Simulation summary

We ran PBEsol on B2 IrAl (P = 5 GPa) and found that its mean Fermi velocity is 4.770 10⁵ m/s, its shear modulus (Hill average) is 109.6 GPa, its Young's modulus (Hill average) is 289.9 GPa, its elastic constant C11 is 363.7 GPa, its elastic constant C12 is 226.5 GPa and its elastic constant C44 is 150.1 GPa.

We ran PBE on rock-salt potassium iodide and found that its volume is 45.8 Å³ per atom. Measurements on it find a volume of 44.09 Å³/atom (diffraction).

When HfTa2C3 in P-3m1 is calculated with PET-OMat-S (machine-learned potential), the bulk modulus is 281 GPa.

When Nb2Mo in P-3m1 is calculated with PBEsol (remark: without LO-TO splitting), the highest zone-center phonon frequency is 209 cm⁻¹.

We ran r²SCAN on zinc-blende ZnS and found that its hole mass (harmonic mean over directions) is 0.399 m_e. Experiment gives it a hole mass of 0.59 m_e (zincblende, 300 K).

We ran PBE+D3(BJ) on wurtzite zinc monoxide in P63mc (P = 4 GPa) and found that its mean electron effective mass is 0.15 electron masses. In experiments on ZnO (wurtzite, P63mc) at ambient pressure, the electron mass is 0.28 m_e (isotropic).

We ran rSCAN on HfPtSi in F-43m (biaxially strained by +0.75% in the (111) plane) and found that its energy relative to the unstrained cell is 2.049 meV/atom and its mean in-plane stress, positive in tension is 2.366 GPa.

We ran r²SCAN on rock-salt tantalum(IV) carbide and found that its resistivity at 300 K is 19.8 μΩ cm. Measurements on it find a resistivity of 30 μΩ cm (NaCl type).